DFT results

zinc-blende CdTe, -0.5% uniaxial strain along [001] by r²SCAN -> calculated density 5.657 g/cm3, average nearest-neighbor distance ⟨d_NN⟩ 2.839 angstrom, shortest bond length from Cd to its first coordination sphere 2.839 angstrom, maximum distance from Cd to its first-shell neighbors 2.839 angstrom, average strain perpendicular to the loading direction 0.202 % [experiment: unstrained CdTe (F-43m): density = 5.86 g/cm³ (300 K)]
Ge2O6SnTi (space group Pmm2, #25) by PBE -> calculated density 4.866 g/cm3, average nearest-neighbor distance ⟨d_NN⟩ 1.975 angstrom, lattice parameter a 3.776 angstrom, b 7.553 angstrom, length of lattice vector c 4.881 angstrom, Ge-site bond length averaged over the 8 nearest neighbours 2.570 angstrom
Pb2S4Se2Ti (space group P-3m1, #164) by PBE+D3(BJ) -> calculated density 6.161 g/cm3, average nearest-neighbor distance ⟨d_NN⟩ 2.652 angstrom, lattice parameter a 3.676 angstrom, Pb-site bond length averaged over the 6 nearest neighbours 2.817 angstrom
Pb3SeTe2 (space group C2/m, #12), C2/m order by PBEsol -> calculated density 8.340 g/cm3, average nearest-neighbor distance ⟨d_NN⟩ 3.112 angstrom, lattice parameter a 7.752 angstrom, b 13.43 angstrom, length of lattice vector c 7.756 angstrom, lattice parameter β (conventional cell) 109.5 deg
Ag (space group Fm-3m, #225) by PBEsol -> calculated density 10.75 g/cm3, average nearest-neighbor distance ⟨d_NN⟩ 2.867 angstrom, lattice parameter a 4.054 angstrom, Ag-site bond length averaged over the 12 nearest neighbours 2.867 angstrom [experiment: density = 10490 kg/m³ (>99% pure), a = 4.086 Å (fcc)]
ZrGe2O6 (space group C222) by PBEsol -> calculated density 3.146 g/cm3, average nearest-neighbor distance ⟨d_NN⟩ 1.776 angstrom, lattice parameter a 5.473 angstrom, b 10.25 angstrom, length of lattice vector c 6.257 angstrom, Zr-site bond length averaged over the 4 nearest neighbours 1.933 angstrom
GeO8Pb2Si (space group Cmm2, #35) by PBEsol -> calculated density 7.977 g/cm3, average nearest-neighbor distance ⟨d_NN⟩ 1.893 angstrom, lattice parameter a 6.532 angstrom, b 6.558 angstrom, length of lattice vector c 6.252 angstrom, Pb-site bond length averaged over the 6 nearest neighbours 2.150 angstrom
AlBiGe2S5 (space group P3m1, #156) by rev-vdW-DF2 -> calculated density 4.760 g/cm3, average nearest-neighbor distance ⟨d_NN⟩ 2.608 angstrom, lattice parameter a 3.769 angstrom, length of lattice vector c 15.36 angstrom, Al-site bond length averaged over the 6 nearest neighbours 2.541 angstrom
AuC2ScZn (space group P-4m2, #115) by PBE -> calculated density 7.206 g/cm3, average nearest-neighbor distance ⟨d_NN⟩ 2.264 angstrom, lattice parameter a 3.908 angstrom, length of lattice vector c 4.999 angstrom, Au-site bond length averaged over the 6 nearest neighbours 2.451 angstrom
CuAlO2 (space group P3m1) by PBE -> calculated density 4.440 g/cm3, average nearest-neighbor distance ⟨d_NN⟩ 1.837 angstrom, lattice parameter a 3.077 angstrom, length of lattice vector c 5.588 angstrom, Al-site bond length averaged over the 4 nearest neighbours 1.828 angstrom [experiment: CuAlO2 (rhombohedral, R-3m): density = 5.104 g/cm³ (X-ray)]
O3PbSi (space group Cmcm, #63) by PBE+D3(BJ) -> calculated density 8.397 g/cm3, average nearest-neighbor distance ⟨d_NN⟩ 1.960 angstrom, lattice parameter a 2.843 angstrom, b 11.10 angstrom, length of lattice vector c 7.101 angstrom, Si-site bond length averaged over the 6 nearest neighbours 1.847 angstrom [experiment: O3PbSi (P2/c): density = 6.49 g/cm³ (crystalline)]
CdHg4SSe4 (space group Imm2, #44) by PBE -> calculated density 7.032 g/cm3, average nearest-neighbor distance ⟨d_NN⟩ 2.659 angstrom, lattice parameter a 4.385 angstrom, b 21.93 angstrom, length of lattice vector c 6.200 angstrom, Hg-site bond length averaged over the 4 nearest neighbours 2.696 angstrom
CNRuTi (space group P6_3mc, #186) by r²SCAN -> calculated density 6.812 g/cm3, average nearest-neighbor distance ⟨d_NN⟩ 1.989 angstrom, lattice parameter a 2.972 angstrom, length of lattice vector c 11.15 angstrom, Ti-site bond length averaged over the 6 nearest neighbours 2.148 angstrom
GaSbSTe2 (space group R3m) by PBE+D3(BJ) -> calculated density 6.043 g/cm3, average nearest-neighbor distance ⟨d_NN⟩ 2.767 angstrom, lattice parameter a 4.059 angstrom, length of lattice vector c 27.66 angstrom, Ga-site bond length averaged over the 6 nearest neighbours 2.856 angstrom
N2SnZn (space group P3m1, #156) by PBEsol -> calculated density 6.550 g/cm3, average nearest-neighbor distance ⟨d_NN⟩ 2.035 angstrom, lattice parameter a 3.375 angstrom, length of lattice vector c 5.452 angstrom, average distance from the Sn site to its first coordination shell 2.017 angstrom
Ga2STe (space group Ima2, #46) by PBEsol -> calculated density 5.306 g/cm3, average nearest-neighbor distance ⟨d_NN⟩ 2.585 angstrom, lattice parameter a 6.202 angstrom, b 7.740 angstrom, length of lattice vector c 7.800 angstrom, Ga-site bond length averaged over the 2 nearest neighbours 2.700 angstrom
MgCd2CuS4 (space group P3m1) by r²SCAN -> calculated density 4.046 g/cm3, average nearest-neighbor distance ⟨d_NN⟩ 2.426 angstrom, lattice parameter a 4.007 angstrom, length of lattice vector c 13.02 angstrom, Cu-site bond length averaged over the 4 nearest neighbours 2.353 angstrom
Al2CuGeS5 (space group P3m1, #156) by rev-vdW-DF2 -> calculated density 3.684 g/cm3, average nearest-neighbor distance ⟨d_NN⟩ 2.418 angstrom, lattice parameter a 3.528 angstrom, length of lattice vector c 14.65 angstrom, average distance from the S site to its first coordination shell 2.507 angstrom
S2Ti (space group P6_3mc, #186) by rev-vdW-DF2 -> calculated density 3.228 g/cm3, average nearest-neighbor distance ⟨d_NN⟩ 2.419 angstrom, lattice parameter a 3.386 angstrom, length of lattice vector c 11.61 angstrom, Ti-site bond length averaged over the 6 nearest neighbours 2.420 angstrom [experiment: S2Ti (P-3m1): density = 3.22 g/cm³ (293 K)]
WMo (space group Cmmm), at 6 GPa by PBEsol -> calculated density 15.23 g/cm3, average nearest-neighbor distance ⟨d_NN⟩ 2.704 angstrom, minimum distance from W to any other atom 2.704 angstrom
BiSbSnTe4 (space group R3m, #160) by r2SCAN+rVV10 -> calculated density 7.033 g/cm3, average nearest-neighbor distance ⟨d_NN⟩ 3.060 angstrom, lattice parameter a 4.377 angstrom, length of lattice vector c 40.98 angstrom, Te-site bond length averaged over the 6 nearest neighbours 3.242 angstrom
CdMg6O7 (space group R-3m, #166) by PBEsol -> calculated density 4.451 g/cm3, average nearest-neighbor distance ⟨d_NN⟩ 2.129 angstrom, lattice parameter a 3.022 angstrom, length of lattice vector c 52.40 angstrom, Cd-site bond length averaged over the 6 nearest neighbours 2.312 angstrom
HfMoSe4 (space group P2/m, #10) by PBE+D3(BJ) -> calculated density 7.709 g/cm3, average nearest-neighbor distance ⟨d_NN⟩ 2.584 angstrom, lattice parameter a 6.029 angstrom, b 3.477 angstrom, length of lattice vector c 6.065 angstrom, lattice parameter β (conventional cell) 90.07 deg
AgAl2Cu (space group P4mm, #99) by rev-vdW-DF2 -> calculated density 6.118 g/cm3, average nearest-neighbor distance ⟨d_NN⟩ 2.682 angstrom, lattice parameter a 2.806 angstrom, length of lattice vector c 7.771 angstrom, average distance from the Al site to its first coordination shell 2.843 angstrom